First-principles data

DFT-HSE06 predicts that Zn5S3Te2 [C2] has a calculated band gap of 2.47 eV.

r²SCAN+rVV10 gives YZr3Co6Al2 [R3m, #160] a calculated band gap of 0.00 eV.

HSE12 predicts that LiCu2SbS4 [I-42m, #121] has a calculated band gap of 1.97 eV.

DFT-HSE06 gives Sr3OTe2 [P-3m1] a calculated band gap of 2.10 eV.

DFT-HSE06 predicts that CsKAg2O4 [C2, #5] (-2% biaxial strain parallel to (001)) has a calculated band gap of 2.83 eV.

DFT-PBEsol gives W2PtPd3 [Pmm2, #25] (with the lattice vectors of Nb2PtPd3) a calculated band gap of 0.00 eV.

HSEsol predicts that Co3Al [I4/mmm, #139] has a calculated band gap of 0.00 eV.

DFT (LDA) predicts that RbCrS2 [R3m] has a calculated band gap of 0.95 eV.

DFT-HSE06 predicts that Al5P3BiSb [R3m, #160] ([1-100], [0001] shear strain component = +1.8%) (remark: doubtful) has a calculated band gap of 0.28 eV.

DSH gives InGaPoSe2 [Cc, #9] a calculated band gap of 2.16 eV.

DFT-HSE06 gives RbAu3Te2 [P-3m1, #164] a calculated band gap of 2.27 eV.

DSH+SOC gives Bi2S2BrI [Pmm2, #25] (with the lattice vectors of Lu2S2BrI) a calculated band gap of 1.36 eV.

DFT (LDA) predicts that AsSeBr [P21/m, #11] has a calculated band gap of 0.91 eV.

DFT (LDA) predicts that PtSi4C4Sn [P3m1, #156] (+1% biaxial strain parallel to (11-20)) has a calculated band gap of 0.00 eV.

SCAN+rVV10 predicts that TaNi2Ge3 [P4/mmm, #123] has a calculated band gap of 0.00 eV.

DFT-HSE06 predicts that NaPtPS4 [I4/mcm, #140] has a calculated band gap of 2.61 eV.

HSE06+D3 predicts that HfSeH2 [R-3m] (-1% biaxial strain in the (0001) plane) has a calculated band gap of 1.19 eV.

DD-PBE0 predicts that Ag2AlGaO4 [P-3m1, #164] (periodic 1/1 multilayer) has a calculated band gap of 2.41 eV.

DFT-PBEsol predicts that ZnAl2Se4 (zinc aluminum selenide) [P-42m, #111] has a calculated band gap of 2.05 eV. In the lab, ZnAl2Se4 (I-4) shows a band gap of 3.52 eV (13 K, optical energy gap).

DD-RSH-CAM predicts that GaNbO4 (gallium orthoniobate) [I-4, #82] (uniaxially strained by +2% along [110]) has a calculated band gap of 9.41 eV.

r²SCAN+SOC gives NbVW [P-3m1, #164] ([0001], [1-100] shear strain component = +1.8%) a calculated band gap of 0.00 eV.

DFT-HSE06 predicts that MnAu5 [P-62m, #189] has a calculated band gap of 0.00 eV.

DFT-HSE06 gives MgCdZnO3 [P3m1, #156] (-1% biaxial strain parallel to (0001)) a calculated band gap of 1.85 eV.

DFT-HSE06 gives Hf2Zn3Ga [Pmm2] a calculated band gap of 0.00 eV.

DFT-r2SCAN gives BaTiN2 [I-42d, #122] (pressure: 5 GPa) a calculated band gap of 2.17 eV.

DD-RSH-CAM predicts that Tl2HgSiSe4 [I-42m, #121] ([110], [001] shear strain component = +1.2%) has a calculated band gap of 1.60 eV.

DFT-HSE06 predicts that Cs3KMoWO8 [P3m1, #156] has a calculated band gap of 6.37 eV.

DFT-HSE06 gives Mg2CdAu3Zn2 [Immm] a calculated band gap of 0.00 eV.

DFT-HSE06 predicts that Ti4PdPt3Ge4 [P-43m, #215] has a calculated band gap of 1.37 eV.

DFT-PBEsol gives Ag2SbS3 [Imm2, #44] a calculated band gap of 0.00 eV.

HISS gives In2GaNAs2 [I-4m2] a calculated band gap of 0.00 eV.

r²SCAN+D3(BJ)-ATM predicts that 2H-YCuO2 [P63/mmc] (+1.6% uniaxial strain along [0001]) has a calculated band gap of 2.94 eV. Experiment gives unstrained YCuO2 (phase not stated) an optical gap of 3.5 eV.